First-principles data

Crystal & Space group & Case & Theory & Remark & Result & expt. \\
\hline
HT-clinoenstatite MgSiO$_3$ & - & +1% [100] uniaxial strain, lateral dimensions fixed & DFT (PBE) & - & static dielectric constant 7.0 & unstrained MgSiO3 (enstatite, Pbca): static permittivity 8 (typical rounded value, at MHz to GHz) \\
tetragonal InAlP$_2$ & P$\bar{4}$m2 & -2% [001] uniaxial strain & DFT (PBEsol) & without LO-TO splitting & ω$_{max}$(Γ) 417 1/cm & - \\
moissanite-6H (SiC) & - & biaxially strained by +1.6% in the (0001) plane, cell otherwise fixed & DFT (PBE) & - & E$_{strained}$ − E$_{unstrained}$ 8.670 meV/atom; average in-plane stress (tensile positive) 8.763 GPa & - \\
hexagonal Y$_2$CrMnO$_6$ & P$\bar{6}$m2 & - & DFT (PBE) & - & length of lattice vector a 3.545 angstrom; lattice parameter c 11.66 angstrom; mass density 4.979 g cm⁻³; ⟨d$_{NN}$⟩ 2.012 angstrom; minimum distance from Y to its nearest neighbors 2.273 angstrom; longest center-to-vertex distance in the Y coordination polyhedron 2.285 angstrom & - \\
orthorhombic CsCuO$_2$ & Cmcm & (001) in-plane biaxial strain of +0.75% & DFT (PBEsol) & doubtful & static dielectric constant 7.4 & - \\
orthorhombic InBN$_2$ & Pmmn & - & DFT-LDA & - & harmonic mean of the directional hole effective masses 0.313 m_0 & - \\
tetragonal In$_2$GaAs$_3$ & I$\bar{4}$m2 & (001) in-plane biaxial strain of -1.6% & PET-OMat-S (machine-learned potential) & - & lowest q = 0 optical phonon frequency ν$_{opt}$ (minus sign if imaginary) 48.86 1/cm & - \\
orthorhombic PtNiAlAs & Pmn2$_1$ & - & PET-MAD-S 1.6 (machine-learned potential) & - & mean atomic volume 14.8 Å3/atom & - \\
rhombohedral B$_6$N$_5$As & R32 & - & DFT-LDA & doubtful: it includes the strain energy of another functional's geometry & ΔE$_f$ -0.89 eV atom⁻¹ & - \\
rhombohedral Zn$_2$SnGeO$_6$ & R3 & - & DFT (PBEsol) & without LO-TO splitting & ω$_{max}$(Γ) 694 1/cm & - \\
Si3Ge3N8 & Cc & +3.6% shear strain between [001] and [010] & DFT (PBEsol) & - & average electron effective mass 0.38 m_0 & - \\
tetragonal Ag$_4$AsI & I4/mmm & - & PET-OMAD-S (machine-learned potential) & - & B$_0$ 62 GPa & - \\
cuprite Cu$_2$O & - & - & DFT (PBEsol) & doubtful & elastic modulus C$_{11}$ 139.8 GPa; elastic modulus C$_{12}$ 125.0 GPa; ν (Hill average) 0.479; polycrystalline P-wave velocity 4.681 km s⁻¹; polycrystalline shear wave velocity 0.944 km s⁻¹; Debye temperature derived from elastic moduli 137.9 K & C11 126.1 GPa (cuprite, 293 K), C12 105 GPa (cuprite, simple cubic, quoted earlier experiment), Poisson's ratio 0.454 (single crystal, ultrasonic), longitudinal speed of sound 4.5 km/s (single crystal), Debye temperature 188 K \\
Hf3ReS4Se4 & #156 & 4 GPa & DFT (PBEsol) & - & magnetic moment per atom 0.00 μB per atom & - \\
monoclinic Zr$_2$VN$_3$ & C2/m & (001) in-plane biaxial strain of +2% & MACE-MPA-0 (machine-learned potential) & - & E$_{strained}$ − E$_{unstrained}$ 11.96 meV/atom; average in-plane stress (tensile positive) 8.052 GPa & - \\
TaSnS2Te2 & Imm2 & - & LAK & - & mean atomic volume 32.5 Å3/atom & - \\
MoC2 & P6222 & - & DFT-LDA & - & mass density 7.891 g cm⁻³; ⟨d$_{NN}$⟩ 2.113 angstrom; length of lattice vector a 4.028 angstrom; lattice parameter c 5.390 angstrom; average distance from the C site to its 10 nearest neighbors 2.248 angstrom & - \\
rhombohedral SbNbC$_2$ & R3m & - & DFT-LDA & - & harmonic mean of the directional hole effective masses 0.497 m_0 & - \\
trigonal MgSiN$_2$ & P3m1 & - & revPBE & - & calculated min. direct gap 1.402 eV & MgSiN2 (Pna21): smallest direct gap 6.35 eV (film, optical transmittance) \\
Mo3ReS8 & #25 & (010) in-plane biaxial strain of -1% & GFN1-xTB (tight binding) & doubtful: it relaxed to a cell whose proportions differ from the given one's by over 8% & mean atomic volume 17.4 Å3/atom & - \\
tetragonal Li$_2$SrTa$_2$O$_7$ & I4/mmm & (001) in-plane biaxial strain of +2.4% & DFT-LDA & - & lowest q = 0 optical phonon frequency ν$_{opt}$ (minus sign if imaginary) -65.10 1/cm & - \\
galena (PbS) & Fm$\bar{3}$m & - & PET-OMat-S (machine-learned potential) & - & mean atomic volume 27.0 Å3/atom & volume 26.06 Å³/atom (250 K, diffraction) \\
rhombohedral BaCdF$_2$Cl$_2$ & R$\bar{3}$m & - & DFT (PBE) & doubtful & harmonic mean of the directional hole effective masses 4.410 m_0 & - \\
tetragonal FePt$_2$Ni$_9$ & P4/mmm & (110) in-plane biaxial strain of +3% & EAM (force field) & - & E$_{strained}$ − E$_{unstrained}$ 19.19 meV/atom; average in-plane stress (tensile positive) 8.657 GPa & - \\